compound	space group	system	functional	remark	result	experiment
ordered Hf0.5Zr0.5MoO4	C222	-	BLYP	-	net moment 0.29 μB/atom	-
ordered InP0.6As0.4	Cm	-1.5% uniaxial strain along [001]	DFT-r2SCAN	-	lattice constant a 14.02 Å; lattice constant b 4.250 Å; lattice constant c 10.21 Å; density 5.100 g/cm³; mean distance to the nearest neighbour 2.564 Å; shortest distance from As to its first shell of neighbours 2.618 Å	-
Zn4SeO7	F-43m	on the lattice of Zn4TeO7	PET-MAD-S 1.6 (machine-learned potential)	-	longitudinal speed of sound in a polycrystal 5.536 km/s; transverse speed of sound in a polycrystal 2.740 km/s; elastic Debye temperature 388.1 K	-
cubic perovskite cesium lead bromide	-	-	DFT-PBEsol	-	bulk modulus 21 GPa	CsPbBr3 (orthorhombic perovskite, Pnma): bulk modulus 17.5 GPa (300 K, high-pressure synchrotron powder XRD)
ScH3O3	P63/m	-	TASK	-	calculated smallest direct gap 5.623 eV	-
BaPbSn2O6	P4/mmm	+0.8% uniaxial strain along [110]	DFT-r2SCAN	-	lattice constant a 4.122 Å; lattice constant c 8.196 Å; density 8.086 g/cm³; mean distance to the nearest neighbour 2.219 Å; shortest distance from O to its first shell of neighbours 2.029 Å; longest distance from O to its first shell of neighbours 2.068 Å	-
BaSrTi2O6	I4mm	-	DFT-PBEsol	-	energy relative to the Pmm2 order 6.891 meV/atom	-
B2 AlRh	Pm-3m	-	DFT-PBE	-	density of states within about 0.2 eV of the Fermi level 0.279 states/eV per atom; shear modulus (Hill average) 91.21 GPa; Young's modulus (Hill average) 236.9 GPa; elastic constant C11 289.5 GPa; elastic constant C12 149.3 GPa; elastic constant C44 108.8 GPa	-
Ag5CuSn2	Pmm2	-	DFT-PBEsol	-	volume 17.5 Å³/atom	-
Al3P2As	Imm2	-	DFT-r2SCAN	-	hole mass (harmonic mean over directions) 0.334 m_e	-
ScBi2GaO6	R3	-1% uniaxial strain along [0001]	DFT-PBE	-	volume 13.3 Å³/atom	-
Ta2Se5	C2/m	-	SevenNet-0 (machine-learned potential)	doubtful: it relaxed to a cell whose proportions differ from the given one's by over 8%	volume 35.5 Å³/atom	-
YRe2SiC	Cmcm	-1% biaxial strain in the (001) plane	DFT-PBE	-	density of states within about 0.2 eV of the Fermi level 0.450 states/eV per atom; energy relative to the unstrained cell 3.402 meV/atom; mean in-plane stress, positive in tension -3.410 GPa	-
ordered SrZr0.5Ti0.5O3	I4/m	at 1.5 GPa	DFT-PBEsol	-	lattice constant a 5.600 Å; lattice constant c 8.067 Å; density 5.387 g/cm³; mean distance to the nearest neighbour 2.093 Å; shortest distance from Sr to its first shell of neighbours 2.582 Å; longest distance from Sr to its first shell of neighbours 3.096 Å	-
ordered Hf0.25Zr0.75O2	Immm	-	DFT-PBE	-	density 6.183 g/cm³; mean distance to the nearest neighbour 2.106 Å; lattice constant a 6.914 Å; lattice constant b 6.922 Å; lattice constant c 13.02 Å; mean distance from the Zr site to its 6 nearest neighbours 2.117 Å	-
zinc metavanadate	C2	+2.25% biaxial strain in the (001) plane, other dimensions held	DFT-PBEsol	-	calculated smallest direct gap 2.550 eV	unstrained ZnV2O6 (C2/m): smallest direct gap 2.6 eV (powder, diffuse reflectance)
Lu2Mn2O7	Fd-3m	-	DFT-PBEsol	-	mean electron mass 0.68 m_e	-
alpha-PbO2-type tin dioxide	Pbcn	-	MACE-MPA-0 (machine-learned potential)	-	volume 12.3 Å³/atom	SnO2 (P42/mnm): volume 11.92 Å³/atom (diffraction)
ordered Sn0.5Ge0.5	Imm2	-1% biaxial strain in the (010) plane	PET-OMAD-S (machine-learned potential)	-	energy relative to the unstrained cell 1.590 meV/atom; mean in-plane stress, positive in tension -0.886 GPa	-
ordered InP0.5Sb0.5	P-4m2	-	DFT (LDA)	-	elastic constant C44 33.65 GPa; Poisson's ratio (Hill average) 0.297; Vickers hardness (empirical estimate) 4.008 GPa; longitudinal speed of sound in a polycrystal 4.102 km/s; transverse speed of sound in a polycrystal 2.206 km/s; elastic Debye temperature 238.4 K	-
ordered RuCl0.5Br2.5	Amm2	-	PET-OMAD-S (machine-learned potential)	doubtful: it includes the strain energy of another functional's geometry	energy of formation -0.46 eV/atom	-
Ba2SnPbO6	Fm-3m	-	DFT-r2SCAN	without LO-TO splitting	top optical phonon 719 cm-1	-
CdHg5Te6	C2	+2% biaxial strain in the (001) plane	DFT-PBE	-	hole mass (harmonic mean over directions) 0.635 m_e; energy relative to the unstrained cell 2.274 meV/atom; mean in-plane stress, positive in tension 0.535 GPa	-
2H-SiC	P63mc	started as wurtzite	DFT-PBE	without LO-TO splitting	top optical phonon 815 cm-1	SiC (3-layer polytype, F-43m): highest zone-centre phonon 795 cm⁻¹ (Raman)